Computed values

r2SCAN gives Li2Ga2S3Se (space group C2) an a-axis lattice constant of 11.80 angstrom, a b of 5.617 angstrom, a c of 5.685 angstrom, a density of 3.283 g/cm^3, a mean distance to the closest neighbouring atom of 2.335 angstrom and a β angle of the conventional unit cell of 118.1 °.
r2SCAN gives FrYTe2 (space group P63/mmc) an a-axis lattice constant of 4.550 angstrom, a c of 18.14 angstrom, a density of 5.791 g/cm^3 and a mean distance to the closest neighbouring atom of 3.310 angstrom.
Experimentally, P (molecular P4) has a density of 1.82 g/cm³. r²SCAN+D3(BJ) predicts that P (phosphorus) (space group R-3m, no. 166) has an a-axis lattice constant of 8.104 angstrom, a c of 10.82 angstrom, a density of 2.006 g/cm^3 and a mean distance to the closest neighbouring atom of 2.192 angstrom.
r2SCAN gives Ag$_{3}$TaSSe$_{3}$ (space group R3m, no. 160) an a-axis lattice constant of 8.638 angstrom, a c of 11.00 angstrom, a density of 5.421 g/cm^3, a mean distance to the closest neighbouring atom of 2.455 angstrom, a minimum first-shell distance around Ta of 2.315 angstrom and a largest Ta–ligand distance in the first coordination shell of 2.471 angstrom.
r2SCAN gives BaWSe4 (space group I41/amd) an a-axis lattice constant of 10.32 angstrom, a c of 8.236 angstrom, a density of 4.823 g/cm^3, a mean distance to the closest neighbouring atom of 2.481 angstrom, a minimum first-shell distance around Ba of 3.326 angstrom and a largest Ba–ligand distance in the first coordination shell of 3.367 angstrom.
r2SCAN gives Cs$_{2}$Sr$_{2}$PBi (space group P4mm, no. 99) an a-axis lattice constant of 5.562 angstrom, a c of 8.655 angstrom, a density of 4.224 g/cm^3, a mean distance to the closest neighbouring atom of 3.368 angstrom and an average distance from P to its 4 nearest neighbors of 3.096 angstrom.
Measurements on HfS2 (P-3m1) at ambient pressure find a density of 6.03 g/cm³. Measurements on HfS2 (hexagonal, P-3m1) at ambient pressure find a = 3.64 Å. HSE06+D3 gives 1T-hafnium disulfide (under 2 GPa) an a-axis lattice constant of 3.585 angstrom, a c of 5.727 angstrom, a density of 6.322 g/cm^3, a mean distance to the closest neighbouring atom of 2.520 angstrom, a minimum first-shell distance around S of 2.520 angstrom and a largest S–ligand distance in the first coordination shell of 2.520 angstrom.
In the lab, unstrained InSbGeTe4 (trigonal) shows a density of 6.4722 g/cm³ (X-ray density from lattice parameters). r²SCAN+rVV10 gives InSbGeTe4 (space group R3m) (-1% biaxial strain in the (0001) plane) an a-axis lattice constant of 4.210 angstrom, a c of 41.10 angstrom, a density of 6.471 g/cm^3, a mean distance to the closest neighbouring atom of 2.935 angstrom, a minimum first-shell distance around Sb of 2.972 angstrom and a largest Sb–ligand distance in the first coordination shell of 3.193 angstrom.
In experiments on ZnSe (F-43m), a = 5.67 Å (298 K) and the density is 5.27 g/cm³ (zincblende). r2SCAN predicts that zinc-blende ZnSe (space group F-43m, no. 216) has an a-axis lattice constant of 5.665 angstrom, a density of 5.274 g/cm^3, a mean distance to the closest neighbouring atom of 2.453 angstrom and a min. NN distance for Zn of 2.453 angstrom.
r2SCAN gives ordered Sc$_{0.75}$In$_{0.25}$N (space group Pmmm, no. 47) an a-axis lattice constant of 3.224 angstrom, a b of 4.557 angstrom, a c of 6.417 angstrom, a density of 5.384 g/cm^3 and a mean distance to the closest neighbouring atom of 2.256 angstrom.
r2SCAN gives Cu$_{2}$GeSe$_{2}$Te (space group Imm2, no. 44) an a-axis lattice constant of 4.068 angstrom, a b of 11.94 angstrom, a c of 5.730 angstrom, a density of 5.792 g/cm^3 and a mean distance to the closest neighbouring atom of 2.426 angstrom.
When unstrained SiC (hexagonal, P63mc) is measured, the density is 3.16 g/cm³. r2SCAN predicts that SiC (silicon carbide) (space group Imm2, no. 44) ((001) in-plane biaxial strain of +1.5%) has an a-axis lattice constant of 3.114 angstrom, a b of 5.720 angstrom, a c of 5.186 angstrom, a density of 2.883 g/cm^3, a mean distance to the closest neighbouring atom of 1.771 angstrom and a minimum first-shell distance around Si of 1.899 angstrom.
Measurements on FeTi (Pm-3m) find a density of 6.5 g/cm³ (298 K, as-cast). r2SCAN predicts that the Fe-Ti compound FeTi (space group R-3m, no. 166) has an a-axis lattice constant of 4.157 angstrom, a c of 5.090 angstrom, a density of 6.783 g/cm^3, a mean distance to the closest neighbouring atom of 2.545 angstrom and an average distance from Ti to its 8 nearest neighbors of 2.545 angstrom.
r2SCAN gives Y2ZrScP2 (space group Immm) (+1.6% biaxial strain in the (001) plane) an a-axis lattice constant of 4.084 angstrom, a b of 4.108 angstrom, a c of 15.24 angstrom, a density of 4.883 g/cm^3, a mean distance to the closest neighbouring atom of 2.873 angstrom and a minimum first-shell distance around Sc of 2.842 angstrom.
r2SCAN predicts that ordered Sr$_{0.5}$Ca$_{0.5}$O (space group P4/mmm, no. 123) (under 4 GPa) has an a-axis lattice constant of 3.500 angstrom, a c of 4.946 angstrom, a density of 4.377 g/cm^3, a mean distance to the closest neighbouring atom of 2.473 angstrom, a minimum first-shell distance around O of 2.473 angstrom and a largest O–ligand distance in the first coordination shell of 2.475 angstrom.
r2SCAN predicts that SnGe$_{4}$SSe$_{4}$ (space group R3m, no. 160) (under uniaxial strain of -1% in the [0001] direction) has an a-axis lattice constant of 3.943 angstrom, a c of 53.55 angstrom, a density of 5.231 g/cm^3, a mean distance to the closest neighbouring atom of 2.644 angstrom, a minimum first-shell distance around Se of 2.635 angstrom and a largest Se–ligand distance in the first coordination shell of 3.155 angstrom.
r2SCAN gives KAsF$_{4}$ (space group C2, no. 5) ((001) in-plane biaxial strain of +1.5%) (remark: doubtful: two programs disagree under PBEsol) an a-axis lattice constant of 7.952 angstrom and a minimum first-shell distance around As of 1.763 angstrom.
When unstrained SiO2 (amorphous, silica glass) is measured, the density is 2.21 g/cm³. When unstrained SiO2 (β-cristobalite, I-42d) is measured, a = 5.07, c = 7.17 Å. HSE06 predicts that β-cristobalite silica (space group I-42d, no. 122) ((001) in-plane biaxial strain of +0.8%) has an a-axis lattice constant of 5.075 angstrom, a c of 7.305 angstrom, a density of 2.121 g/cm^3, a mean distance to the closest neighbouring atom of 1.609 angstrom, a minimum first-shell distance around Si of 1.609 angstrom and a largest Si–ligand distance in the first coordination shell of 1.609 angstrom.
r2SCAN predicts that Cu4SnSiS6 (space group Cm) has an a-axis lattice constant of 6.468 angstrom, a b of 11.18 angstrom, a c of 6.209 angstrom, a density of 4.389 g/cm^3, a mean distance to the closest neighbouring atom of 2.232 angstrom and a β angle of the conventional unit cell of 90.43 °.
Experimentally, RbAlF4 (P4/mmm) has a = 3.659, c = 6.306 Å (diffraction). HSE06 predicts that RbAlF$_{4}$ (rubidium tetrafluoroaluminate) (space group P4/mmm, no. 123) has an a-axis lattice constant of 3.672 angstrom, a c of 6.349 angstrom, a density of 3.655 g/cm^3 and a mean distance to the closest neighbouring atom of 1.986 angstrom.
r2SCAN predicts that the potassium silver oxide KAgO$_{2}$ (space group C2/c, no. 15) ((001) in-plane biaxial strain of +1.5%) has an a-axis lattice constant of 6.854 angstrom, a b of 8.641 angstrom, a c of 5.792 angstrom, a density of 3.687 g/cm^3, a mean distance to the closest neighbouring atom of 2.173 angstrom and a minimum first-shell distance around K of 2.689 angstrom.
r2SCAN predicts that the scandium indium gallium nitride Sc$_{2}$InGaN$_{4}$ (space group P3m1, no. 156) (under uniaxial strain of +0.8% in the [0001] direction) has an a-axis lattice constant of 3.455 angstrom, a c of 10.86 angstrom, a density of 4.890 g/cm^3, a mean distance to the closest neighbouring atom of 2.057 angstrom, a minimum first-shell distance around In of 2.132 angstrom and a largest In–ligand distance in the first coordination shell of 2.211 angstrom.
r2SCAN predicts that ordered NbAs$_{0.25}$P$_{0.75}$ (space group Cm, no. 8) has an a-axis lattice constant of 12.01 angstrom, a b of 3.357 angstrom, a c of 6.767 angstrom, a density of 6.844 g/cm^3, a mean distance to the closest neighbouring atom of 2.550 angstrom and a β angle of the conventional unit cell of 106.3 °.
r2SCAN gives BaYAgS$_{2}$Se (space group Cmcm, no. 63) an a-axis lattice constant of 4.155 angstrom, a b of 13.99 angstrom, a c of 10.62 angstrom, a density of 5.133 g/cm^3, a mean distance to the closest neighbouring atom of 2.691 angstrom and an average distance from Se to its 6 nearest neighbors of 2.911 angstrom.
r2SCAN predicts that CdSnPAs (space group I212121) has an a-axis lattice constant of 6.000 angstrom, a b of 6.062 angstrom, a c of 11.83 angstrom, a density of 5.204 g/cm^3 and a mean distance to the closest neighbouring atom of 2.568 angstrom.
r2SCAN predicts that KAgPo (space group P4/nmm, no. 129) has an a-axis lattice constant of 4.951 angstrom, a c of 8.030 angstrom, a density of 6.006 g/cm^3 and a mean distance to the closest neighbouring atom of 3.205 angstrom.
r²SCAN+D3(BJ) gives WVS3Se (space group P3m1, #156) an a-axis lattice constant of 3.205 angstrom, a c of 12.33 angstrom, a density of 6.209 g/cm^3 and a mean distance to the closest neighbouring atom of 2.401 angstrom.
r2SCAN predicts that ordered Mg$_{0.25}$Zn$_{0.75}$O (space group Amm2, no. 38) has an a-axis lattice constant of 3.259 angstrom, a b of 7.785 angstrom, a c of 7.776 angstrom, a density of 4.788 g/cm^3 and a mean distance to the closest neighbouring atom of 1.941 angstrom.
r2SCAN gives Hg$_{2}$Zn$_{3}$S$_{2}$Te$_{3}$ (space group R3m, no. 160) ((10-10) in-plane biaxial strain of -0.5%) an a-axis lattice constant of 4.271 angstrom, a c of 52.09 angstrom, a density of 6.355 g/cm^3, a mean distance to the closest neighbouring atom of 2.500 angstrom, a minimum first-shell distance around Te of 2.621 angstrom and a largest Te–ligand distance in the first coordination shell of 2.800 angstrom.
HSE06 predicts that K$_{4}$H$_{2}$ClBr (space group P2/m, no. 10) ((001) in-plane biaxial strain of -1.5%) has an a-axis lattice constant of 7.396 angstrom, a b of 4.267 angstrom, a c of 7.618 angstrom, a density of 1.998 g/cm^3, a mean distance to the closest neighbouring atom of 2.983 angstrom and a minimum first-shell distance around K of 2.910 angstrom.
r2SCAN gives SnGe (space group P-3m1) an a-axis lattice constant of 4.313 angstrom, a c of 7.209 angstrom, a density of 5.471 g/cm^3, a mean distance to the closest neighbouring atom of 2.626 angstrom, a minimum first-shell distance around Sn of 2.659 angstrom and a largest Sn–ligand distance in the first coordination shell of 2.750 angstrom.
HSE06 gives CaCd2Zn2Te5 (space group R3m) an a-axis lattice constant of 4.552 angstrom, a c of 57.36 angstrom, a density of 5.002 g/cm^3 and a mean distance to the closest neighbouring atom of 2.756 angstrom.